First-principles data

Calculations on Au$_2$HgGeS$_4$ (Pmn2$_1$) with GGA-PBEsol yield a ΔE$_f$ of -0.11 eV/atom.
Experimentally, undoped Cu2ZnSiTe4 (tetragonal, I-42m) has a band gap of 1.47 eV. With HSE, we obtain for Sn replacing Si in stannite Cu$_2$ZnSiTe$_4$ (1 in 4) a calculated largest gap near E$_F$ of 0.819 eV and a calculated electronic gap between occupied and empty levels of 0.819 eV.
Calculations on TiVMo$_2$Pd$_2$ (Imma) with vdW-DF2 (remark: doubtful: it includes the strain energy of another functional's geometry) yield a ΔE$_f$ of -0.21 eV/atom.
Calculations on PuOBr (P4/nmm) with GGA-PBEsol yield a magnetization M of 1.67 μB per atom.
Calculations on Rh replacing Co in Sc$_2$CoGa (P4/mmm) (1 in 8) with r2SCAN+rVV10 (remark: doubtful: it includes the strain energy of another functional's geometry) yield a substitutional energy of -1.30 eV.
Calculations on Ba3CaLa2Nb2O12 (Pm) with SevenNet-0+D3(BJ) (machine-learned potential) yield an average volume per atom of 15.9 Å³/atom.
With r2SCAN+SOC, we obtain for a neutral Ge vacancy (site 1 of 2) in SrLaIr4Ge4 (P4/mmm) (30-atom cell) a density of states within about 0.4 eV of the Fermi energy of 0.382 states/eV per atom.
With HSE, we obtain for Ca replacing K (site 1 of 2) in ordered Cs$_{1.5}$Rb$_{0.5}$KSb (P3m1) (1 in 8) (remark: doubtful) a cell spin magnetic moment of 1 Bohr magnetons.
With r2SCAN+rVV10, we obtain for a neutral Cu-on-Ru antisite (site 2 of 2) in Ru$_2$IrCuAl$_4$ (P4/mmm) (32-atom cell) a density of states within about 0.4 eV of the Fermi energy of 0.301 states/eV per atom.
With GGA-PBEsol, we obtain for the (001) surface of Mg2Au9 (C2/m) (12.4 Å film) an E$_{surf}$ of 1.29 J/m2.
With r²SCAN, we obtain for Mg$_3$IrCu$_2$ (P$\bar{3}$m1) a unit-cell edge length a of 4.385 Å and a lattice parameter c of 10.78 Å.
With GGA-PBEsol, we obtain for the (11$\bar{2}$0) facet of AuCrTe$_2$ (R$\bar{3}$m) (5.9 Å film) an E$_{surf}$ of 0.52 J/m2.
Calculations on Ti$_2$Nb$_2$NiCu$_3$ (Pmm2) with SevenNet-0 (machine-learned potential) yield an elastic Debye temperature θ$_D$ of 283.6 K.
With r²SCAN, we obtain for LaRu$_2$In$_2$B (P4/mmm) a unit-cell edge length a of 4.307 Å and a lattice parameter c of 6.057 Å.
Calculations on the (10$\bar{1}$0) facet of Ru$_5$Rh (R32) (4.0 Å film) with HISS (remark: doubtful: it includes the strain energy of another functional's geometry) yield an E$_{surf}$ of 3.30 J/m2.
With HSE12s, we obtain for the (11$\bar{2}$0) facet of ordered V$_2$Ge$_{0.5}$Si$_{0.5}$N (P$\bar{6}$m2) (4.4 Å film) (remark: doubtful: it includes the strain energy of another functional's geometry) an E$_{surf}$ of 1.78 J/m2.
With HSE, we obtain for a neutral vacant Mn site in Fr$_2$MnCl$_4$ (I4/mmm) (28-atom cell) an average nearest-neighbor outward relaxation at the defect site of 0.372 Å and a maximum atomic displacement in the host lattice of 0.423 Å.
Calculations on La$_4$PtSeS$_2$ (P2/m) with r2SCAN+SOC yield a density of states within about 0.4 eV of the Fermi energy of 0.638 states/eV per atom.
When KMoPO5Cl (C2/m) is measured, the ordered moment is 0.54 μB (for Mo, 1.5 K, neutron powder diffraction). Calculations on KMoPO$_5$Cl (P4/nmm) with r2SCAN+rVV10 yield a largest atomic spin magnetic moment of 0.496 Bohr magnetons.
Calculations on the (101) facet of Sr$_2$YCu$_3$O$_6$ (P4/mmm) (7.1 Å film) with BEEF-vdW (remark: doubtful: it includes the strain energy of another functional's geometry) yield an E$_{surf}$ of 0.75 J/m2.
With TASK, we obtain for an isolated sheet of NbSe$_2$Cl$_2$ (P$\bar{1}$) (2 layers) an average electron effective mass of 1.99 mₑ.
With HISS, we obtain for the (100) facet of Pb$_3$Sn$_2$S$_3$Se$_2$ (I4mm) (8.4 Å film) an electron affinity (EA) of 3.43 eV.
Calculations on Zn replacing Ag in AgIBr$_2$ (C2/m) (1 in 8) with HSE yield a calculated largest gap near E$_F$ of 0.786 eV and a calculated electronic gap between occupied and empty levels of 0.000 eV.
Calculations on Mn replacing Ru in rocksalt RuH (1 in 16) with r²SCAN yield a unit-cell edge length a of 3.970 Å, an avg. dopant–NN distance (6 neighbors) of 2.024 Å and a change in cell volume per atom of 0.029 %.